Q: What does r2SCAN+rVV10 give for orthorhombic Ca3P2 (space group Pnma, no. 62)?
A: The atomic volume is 24.9 Å³ per atom.

Task: estimate the r²SCAN result for trigonal Co2TcO6 (space group P-31m, no. 162).
Answer: atomic volume 9.0 Å³ per atom

Q: What does r²SCAN give for orthorhombic LuSI (space group Pmmn, no. 59)?
A: The atomic volume is 34.1 Å³ per atom.

Task: estimate the r2SCAN+rVV10 result for tetragonal KCu2S2 (space group P42/m, no. 84).
Answer: atomic volume 24.5 Å³ per atom

Task: estimate the r²SCAN result for rhombohedral Ti7C (space group R3m, no. 160).
Answer: atomic volume 15.8 Å³ per atom

Q: What does r2SCAN+rVV10 give for paraelectric SbSI?
A: The atomic volume is 30.1 Å³ per atom.
In experiments on SbSI (Pnma), the volume is 29.73 Å³/atom (diffraction).

Task: estimate the r2SCAN+U result for monoclinic Li6NiCo2O6F3 (space group P21/c, no. 14).
Answer: atomic volume 8.0 Å³ per atom

Task: estimate the r2SCAN+rVV10 result for Rb2AgAuBr6 (space group C2/m).
Answer: atomic volume 31.9 Å³ per atom

Q: What does r2SCAN+rVV10 give for rhombohedral LuSbO3 (space group R3m, no. 160)?
A: The atomic volume is 16.5 Å³ per atom.

Q: What does r2SCAN+rVV10 give for monoclinic K3BP2 (space group C2/c, no. 15)?
A: The atomic volume is 28.4 Å³ per atom.
When it is measured, the volume is 29.20 Å³/atom (diffraction).

Q: What does HSE give for CuHgAlS3 (space group Pmm2)?
A: The atomic volume is 21.0 Å³ per atom.

Task: estimate the r2SCAN+U result for 2H-CuCrO2.
Answer: atomic volume 10.9 Å³ per atom
As measured, it has a volume of 10.92 Å³/atom (diffraction).

Q: What does r²SCAN give for CaMgSi2P4 (space group I-4)?
A: The atomic volume is 21.2 Å³ per atom.

Q: What does r2SCAN+rVV10 give for orthorhombic SbOBr (space group Pmn21, no. 31)?
A: The atomic volume is 20.5 Å³ per atom.

Q: What does r2SCAN+rVV10 give for orthorhombic LiBiSb2 (space group Cmmm, no. 65)?
A: The atomic volume is 26.4 Å³ per atom.

Task: estimate the optB86b-vdW result for wurtzite CdS (space group P63mc).
Answer: atomic volume 25.3 Å³ per atom
In experiments on it, the volume is 25.12 Å³/atom (diffraction).